Crystal	Space group	System	Method	Remark	Theoretical band gap [eV]	expt.
γ-CsPbI3	-	-	B3LYP	-	2.91	-
wurtzite-stannite Cu2CdGeS4	Pmn21	-	vdW-DF2	-	0.00	band gap = 2.05 eV (orthorhombic)
monoclinic Na3AlF6	-	-	r2SCANh	-	9.11	-
K2Mn(SO4)2·2H2O	P-1	on the r2SCAN+U structure	PBEsol-1/2	-	3.53	-
BaSnS2	No. 14	on the r2SCAN+rVV10 structure	evGW0	-	2.92	band gap = 2.4 eV (monoclinic)
BiTeI	P3m1	on the r2SCAN+rVV10 structure	G₀W₀@r2SCAN	-	1.88	band gap = 0.36 eV (trigonal polar layered, optical spectroscopy)
EuSe2	I4/mcm	on the r2SCAN+rVV10 structure	HISS	-	0.99	-
HT-LiCoO2	-	on the r2SCAN+U structure	HISS	-	5.36	-
beta-GeS2	-	on the r2SCAN+rVV10 structure	PBE0	it relaxed far from the starting structure	4.19	GeS2 (amorphous): optical gap = 3.07 eV
K2ReH9	P-62m	-	revTPSS	-	5.56	-
ZnB12O14(OH)10	No. 14	on the r2SCAN+rVV10 structure	DD-r2SCANH with spin-orbit coupling	-	10.58	-
AgAlTe2	No. 122	-	HSE	-	2.09	band gap = 2.27 eV (300 K, room-temperature measurement quoted from Tell et al.)
orthorhombic LiInS2	-	on the r2SCAN structure	TASK	-	3.79	band gap = 3.56 eV (295 K, optical transmittance)
TlBiTe2	No. 166	on the r2SCAN+rVV10 structure	LC-ωPBE	-	4.11	-
rock-salt MgS	Fm-3m	-	r2SCAN+D4	-	3.49	-
Cs2ZnSn3Se8	No. 19	on the r2SCAN+rVV10 structure	r2SCAN0	-	2.88	band gap = 2.12 eV (orthorhombic)
CsCdInTe3	C2/c	-	B3LYP	-	2.14	band gap = 1.78 eV (monoclinic)
cubic BAs	-	on the r2SCAN structure	r2SCANh	-	1.85	band gap = 1.82 eV (zincblende)
perovskite NdScO3	-	-	PBE0	4f levels left out	6.93	NdScO3 (Pnma): band gap = 5.52 eV (film, ellipsometry)
NaYbS2	No. 166	-	r²SCAN	-	0.00	band gap = 2.7 eV (optical absorption)
In4(P2S6)3	No. 14	on the r2SCAN+rVV10 structure	LC-ωPBE	-	7.55	-
Fe2SiO4	No. 62	-	r2SCANh	-	2.01	-
Bi3(TeO6)(BO3)	No. 173	-	r2SCAN+D4	-	3.33	-
α-ThSi2-type LaSi2	-	-	HSE06+D3	-	0.00	band gap = 0 eV (tetragonal, a metal, no gap)